r2SCAN+rVV10 run on BiMoO3 [P21/c] finished: volume = 14.5 Å³/atom
r2SCAN+rVV10 run on BiInWSe5 [P21/c] finished: volume = 25.5 Å³/atom
r²SCAN run on Ti2Mn3Al(110) slab [C2/m] finished: surface energy = 1.80 J/m2
PET-OMat, harmonic, on a structure that the potential relaxed and DFT didn't run on Mn2NF [Cmmm] finished: lowest optical phonon at Γ (negative if imaginary) by a learned potential = 11 cm⁻¹, highest phonon at Γ without the LO shift by a learned potential = 580 cm⁻¹, lowest phonon among the waves that double the cell (negative if imaginary) by a learned potential = 4 cm⁻¹, most imaginary phonon (negative, or 0 if there is none) by a learned potential = 0 cm⁻¹, top of the phonon spectrum by a learned potential = 580 cm⁻¹, mean phonon frequency by a learned potential = 273 cm⁻¹
AFQMC on cohesion (against r2SCAN) run on byströmite (magnesium antimonate) finished: correction by AFQMC to the cohesive energy = -0.05 eV per atom
r2SCAN+rVV10 run on Ni2ZrS4 [P63/mmc] finished: volume = 17.4 Å³/atom
r2SCAN+U run on Mn2SiO6 [Pbcn] finished: formation energy = -2.18 eV/atom
r²SCAN run on Ba2La3Ti2Nb2O15 [P-3c1] (remark: the magnetic order is undecided) finished: largest atomic moment = 0.33 μB, magnetisation = 0.04 T, size of the spin polarisation at Fermi level = 100 %, lead of parallel spins over the best other order = 0.0 meV per magnetic atom
r2SCAN+rVV10 run on Ga2SiS5 [R-3m] finished: volume = 20.2 Å³/atom
r²SCAN run on Ba5Zr2P3 [I4/mmm] finished: net magnetic moment = 0.00 μB/atom
r2SCAN+rVV10 run on CsCu2F6 [I41/amd] finished: net magnetic moment = 0.00 μB/atom
r2SCAN+rVV10 run on RuIr2O7 [P21212] finished: formation energy = -0.96 eV/atom
r²SCAN run on Li2Ca2NdLuF12(10-10) slab [P3] finished: surface energy = 0.69 J/m2
PBEsol run on LaNi2Rh5B2 [Cmmm] finished: shear modulus = 68 GPa, Young's modulus = 183 GPa
PBEsol run on Y2Fe3RhGe4(001) slab [P-4m2], ISPIN = 1 finished: surface energy = 1.49 J/m2
r²SCAN run on LaFe5P3 [Cmcm], (112) surface finished: work function = 4.38 eV
r2SCAN+U run on iron(II,III) oxide (Fe3O4) [I41/amd] finished: volume = 10.9 Å³/atom; vs experimental value: Fe3O4 (Fd-3m): volume 10.57 Å³/atom (diffraction)
r2SCAN+U+rVV10 run on SnMo2O6 [C2/c] (remark: the magnetic order is undecided) finished: net magnetic moment = 0.22 μB/atom
HSE06 run on Pt2TiO6 [P2/m] finished: calculated band gap = 1.64 eV
r2SCAN+rVV10 run on In2WO7 [P-1] finished: volume = 12.5 Å³/atom
r2SCAN+rVV10 run on ScCr2As2 [P-3m1] finished: largest atomic moment = 3.01 μB, magnetisation = 0.00 T, size of the spin polarisation at Fermi level = 0.00 %
r²SCAN run on Nb2VMn3(02-21) slab [R-3m] finished: work function = 3.85 eV
revTPSS run on HfIrSi [Pnma] finished: density = 14.27 g/cm³, states at Fermi level = 0.61 per eV per atom
r²SCAN run on Cu7O4(AsO4)F4 [Fdd2] finished: density = 5.64 g/cm³, energy above competing phases = 54 meV/atom, cohesive energy = 3.94 eV/atom
r²SCAN run on CrCoGa [P-3m1] finished: volume = 12.5 Å³/atom
r2SCAN+rVV10 run on LaGeNbSe5 [Pnma] finished: calculated least direct gap = 0.49 eV
the RPA on formation and cohesion (on r2SCAN's orbitals) run on Sc2TiSi3 [Cmcm] (remark: from hcp Ti) finished: formation energy by the RPA = -0.74 eV per atom
HSE06 run on CrVO(PO4) [C2/c] finished: mean altermagnetic splitting in HSE06 = 0.071 eV
r2SCAN+U run on KCo3Ru4O12 [Im-3] finished: shear modulus = 89 GPa, Young's modulus = 235 GPa
r²SCAN run on Eu3Hf3Sb4 [C2/m] finished: density = 8.22 g/cm³, energy above competing phases = 75 meV/atom, cohesive energy = 4.45 eV/atom, states at Fermi level = 0.61 per eV per atom
r2SCAN+rVV10 run on TaCo2As3 [Cmcm] finished: density = 10.05 g/cm³, energy above competing phases = 320 meV/atom, cohesive energy = 4.65 eV/atom, states at Fermi level = 0.29 per eV per atom
r²SCAN run on SrGa4O7 [C2/c] finished: shear modulus = 38 GPa, Young's modulus = 100 GPa